Measurements on Sr2Ta2O7 (Cmcm) find a band gap of 4.6 eV. According to WC, Sr2Ta2O7 in C2/m has a computed electronic band gap of 4.51 eV.
According to DFT-r2SCAN, tetragonal FePd2Ni5 in I4/mmm, no. 139 (at 1.5 GPa) has a computed electronic band gap of 0.00 eV.
According to DFT-HSE06, cubic BaHfPb2O6 in F-43m, no. 216 has a computed electronic band gap of 4.04 eV.
According to DFT-PBEsol, monoclinic MgZnMo2O8 in P2, no. 3 has a computed electronic band gap of 2.37 eV.
According to HSE12s, tetragonal YCo2Sb2 in I4/mmm, no. 139 has a computed electronic band gap of 0.00 eV.
At the DFT (LDA) level, Y2TiLi6 in P6/mmm shows a computed electronic band gap of 0.00 eV.
Measurements on HgS (P3221) find a band gap of 2.0 eV. According to DFT-HSE06, HgS in R3m has a computed electronic band gap of 0.45 eV.
At the revTPSS level, tetragonal Cs5AuO2Te in P4/mmm, no. 123 (+1.5% uniaxial strain along [001]) shows a computed electronic band gap of 1.40 eV.
At the DFT (LDA) level, orthorhombic Hf4TiCr in Amm2, no. 38 shows a computed electronic band gap of 0.00 eV.
According to DFT-HSE06, MoPtAgAl in F-43m has a computed electronic band gap of 0.00 eV.
According to DFT-r2SCAN, tetragonal Mg5PdIn2 in I4/mmm, no. 139 has a computed electronic band gap of 0.00 eV.
At the DFT-HSE06 level, tetragonal Ta3Ni4 in I4/mmm, no. 139 (+1.6% biaxial strain in the (110) plane) shows a computed electronic band gap of 0.00 eV.